C10H16Li4N2O10 (P-1): theory against experiment

Volume. Calculations give 8.31 Å³/atom with r²SCAN+rVV10. Measurements give 9.04 Å³/atom (295 K, diffraction).